Simulation summary

Ba6SbB3S12 (P21/c) was studied in r²SCAN0, where its lattice parameter a equals 12.965 Å, its unit-cell parameter b equals 21.185 Å, its lattice parameter c equals 8.491 Å and its β equals 101.91 °. Within DFT-HSE06, Cs3Sb2Br9 (P-3m1) is found to have a lattice parameter a of 8.111 Å and a lattice parameter c of 9.858 Å. Experiment gives it a = 7.902, c = 9.712 Å (layered vacancy-ordered perovskite, 300 K, powder XRD). Within HSEsol, paraelectric SbSI is found to have a lattice parameter a of 8.544 Å, a unit-cell parameter b of 4.036 Å and a lattice parameter c of 10.239 Å. In the lab, SbSI (Pnma) shows a = 8.533, b = 4.104, c = 10.142 Å (powder, 300 K, synchrotron XRD, on the paper's own axes). Within B3LYP, In2Zn2S5 (R3m) is found to have a lattice parameter a of 3.953 Å and a lattice parameter c of 46.991 Å. In the lab, In2Zn2S5 (R3m) shows a = 3.85, c = 46.27 Å (IIIa, 300 K). In2Ag2GeSe6 (Cc) was studied in DFT-PBEsol, where its lattice parameter a equals 12.660 Å, its unit-cell parameter b equals 7.508 Å, its lattice parameter c equals 12.596 Å and its β equals 109.98 °. In the lab, In2Ag2GeSe6 (Cc) shows a = 12.692, b = 7.492, c = 12.644 Å (on the paper's own axes). Within r²SCAN+rVV10, full-Heusler MnRu2Si is found to have a lattice parameter a of 5.868 Å. Measurements on it find a = 5.887 Å (powder). Within revPBE+D3, SbTeI (C2/m) is found to have a lattice parameter a of 13.432 Å, a unit-cell parameter b of 4.176 Å, a lattice parameter c of 9.021 Å and a β of 128.15 °. Experimentally, it has a = 13.698, b = 4.229, c = 9.191 Å (monoclinic, single crystal, single-crystal XRD, on the paper's own axes). NiPS3 (C2/m) was studied in BEEF-vdW, where its lattice parameter a equals 5.877 Å, its unit-cell parameter b equals 10.173 Å, its lattice parameter c equals 7.033 Å and its β equals 106.10 °. Experiment gives it a = 5.81 Å (on the paper's own axes). Th2Cu3K3S7 (Cmcm) was studied in BEEF-vdW, where its lattice parameter a equals 4.096 Å, its unit-cell parameter b equals 14.419 Å and its lattice parameter c equals 24.859 Å. NaCl-type YSb was studied in RPBE, where its lattice parameter a equals 6.263 Å. Measurements on it find a = 6.163 Å (rock salt, powder XRD refinement). MnLuO3 (P63cm) was studied in DFT (LDA), where its lattice parameter a equals 5.865 Å and its lattice parameter c equals 11.286 Å. When it is measured, a = 6.042, c = 11.37 Å (hexagonal). Within RPBE, AgAlTe2 (I-42d) is found to have a lattice parameter a of 6.513 Å and a lattice parameter c of 12.330 Å. Experimentally, it has a = 6.309, c = 11.85 Å (chalcopyrite, 298 K). Within vdW-DF-cx, alpha-Pt2Si is found to have a lattice parameter a of 3.941 Å and a lattice parameter c of 5.954 Å. In experiments on it, a = 3.933, c = 5.91 Å. stibnite Sb2S3 (Pnma) was studied in r²SCAN+D3, where its lattice parameter a equals 11.465 Å, its unit-cell parameter b equals 3.837 Å and its lattice parameter c equals 11.204 Å. Measurements on it find a = 11.334 Å (powder XRD, on the paper's own axes). Within revPBE+D3, Th3P4-type La3Te4 is found to have a lattice parameter a of 9.499 Å. Measurements on La3Te4 (I-43d) find a = 9.628 Å (diffraction). Within DFT (LDA), CsCl-type CsBr is found to have a lattice parameter a of 4.140 Å. Measurements on it find a = 4.296 Å (CsCl type). Lu5Si3 (P63/mcm) was studied in LAK, where its lattice parameter a equals 8.237 Å and its lattice parameter c equals 6.168 Å. When it is measured, a = 8.21 Å. alpha-VNaO3 was studied in SCAN, where its lattice parameter a equals 10.566 Å, its unit-cell parameter b equals 9.329 Å, its lattice parameter c equals 5.857 Å and its β equals 109.74 °. In the lab, it shows a = 10.543, b = 9.458, c = 5.876 Å (powder XRD, on the paper's own axes). Within DFT-PBEsol, C15 Al2Sc is found to have a lattice parameter a of 7.527 Å. Experiment gives it a = 7.579 Å (MgCu2 type). sphalerite ZnSe was studied in SCAN, where its lattice parameter a equals 5.648 Å. Measurements on it find a = 5.669 Å (cubic). Pb2RbCl5 (P21/c) was studied in DFT-HSE06, where its lattice parameter a equals 9.027 Å, its unit-cell parameter b equals 8.194 Å, its lattice parameter c equals 12.723 Å and its β equals 90.37 °. NiO (Fm-3m) was studied in PBE+U, where its lattice parameter a equals 4.251 Å. Experimentally, it has a = 4.168 Å (NaCl type, defective or distorted structure). Within r²SCAN-L, Nb2Cs3AsSe11 (Cc) is found to have a lattice parameter a of 15.444 Å, a unit-cell parameter b of 14.052 Å, a lattice parameter c of 10.346 Å and a β of 97.90 °. Within DFT (LDA), zinc-blende CdS (F-43m) is found to have a lattice parameter a of 5.758 Å. Experimentally, it has a = 5.81 Å (cubic). LiH3Se2O6 (Pc) was studied in PBE0, where its lattice parameter a equals 5.486 Å, its unit-cell parameter b equals 8.443 Å, its lattice parameter c equals 7.113 Å and its β equals 123.04 °. Within DFT-PBEsol, B1 CaTe is found to have a lattice parameter a of 6.296 Å. Experimentally, it has a = 6.348 Å (rock-salt). Within DFT-PBE, rock-salt BaSe (Fm-3m) is found to have a lattice parameter a of 6.657 Å. In the lab, it shows a = 6.6 Å (cubic, 298 K). α-VIr (Cmmm) was studied in DFT-r2SCAN, where its lattice parameter a equals 5.756 Å, its unit-cell parameter b equals 6.743 Å and its lattice parameter c equals 2.814 Å. Measurements on VIr (Cmmm) find a = 5.791, b = 6.756, c = 2.796 Å (diffraction, on the paper's own axes). Within DFT-HSE06, Pb5Ge3O11 (P3) is found to have a lattice parameter a of 10.373 Å and a lattice parameter c of 10.827 Å. As measured, it has a = 10.19, c = 10.624 Å (ferroelectric, trigonal P3). KTP-type TlTiO5P was studied in PBE0, where its lattice parameter a equals 12.978 Å, its unit-cell parameter b equals 6.511 Å and its lattice parameter c equals 10.563 Å. Measurements on TlTiO5P (Pna21) find a = 12.906, b = 6.468, c = 10.519 Å (293 K, diffraction, on the paper's own axes). Os2RbO6 (Fd-3m) was studied in r²SCAN+D3, where its lattice parameter a equals 10.091 Å. Measurements on Os2RbO6 (Fd-3m) find a = 10.114 Å (β-pyrochlore). beta-ThSi2 was studied in rVV10, where its lattice parameter a equals 4.165 Å and its lattice parameter c equals 4.184 Å. Measurements on ThSi2 (P6/mmm) find a = 4.136, c = 4.126 Å (AlB2 type, low-temperature form).